Calculated properties

[GGA-PBE] Pd3Gd (111) surface in Pm-3m, #221, slab thickness = 9.4 Å: net spin moment = 1.80 μB per atom
[PBEsol+D3(BJ)] trigonal Te in P3221, under +1% of biaxial strain in the (0001) plane: theoretical gap between the highest occupied and lowest unoccupied levels = 0.000 eV
[LDA] GaAl4P5 in Imm2, neutral P vacancy (next to 3 Al and 1 Ga), 30-atom cell (remark: doubtful: the moment doesn't fit the electron count, so bands are partly filled on this k-mesh): theoretical maximum gap around the Fermi energy = 0.758 eV, theoretical gap between the highest occupied and lowest unoccupied levels = 0.000 eV
[GGA-PBE] SnGe2STe2 (010) surface in Cm, #8, slab thickness = 4.2 Å: theoretical Eg = 1.03 eV
[GGA-PBE] SiGe (0001) surface in R-3m, #166, 6.5 Å film with H-terminated surfaces: nucleus-to-nucleus film thickness excluding hydrogen atoms = 3.906 Å, shortest distance between non-H atoms = 2.356 Å
[GGA-PBEsol] w-boron nitride (10-10) surface in P63mc, #186, slab thickness = 6.6 Å (remark: doubtful: it includes the strain energy of another functional's geometry): surface formation energy = 0.85 J/m²
[LDA] SnZrS3Se in P3m1, #156, neutral vacancy on the Se sublattice, 24-site supercell (remark: doubtful: the moment doesn't fit the electron count, so bands are partly filled on this k-mesh): total magnetic moment per cell = 1.042 Bohr magnetons, highest spin moment of any atom = 0.295 Bohr magnetons
[vdW-DF] WTa (100) surface in Cmmm, #65, slab thickness = 9.7 Å: density of states within about 0.2 eV of the Fermi energy = 1.252 states/eV per atom
[PBEsol+D3(BJ)] AlBr3 in C2/m, sheet, 2 layers: conduction band minimum below the vacuum level = 2.79 eV
[PBE0@PBE] Nb2SrBa3O9 in P-3m1, #164, Nb-site Ta, sublattice concentration 1/4: theoretical maximum gap around the Fermi energy = 5.625 eV, theoretical gap between the highest occupied and lowest unoccupied levels = 5.625 eV
[HSEsol] SnNiBr6 in R3, #146, two-dimensional (2D) nanosheet, 2 monolayers: ionization potential (IP) = 7.74 eV
[LDA] orthorhombic magnesium silicon nitride in Pna21, #33: theoretical Eg = 3.96 eV [measured: band gap = 5.6 eV (wurtzite-type superstructure, orthorhombic, powder, X-ray absorption and emission spectroscopy)]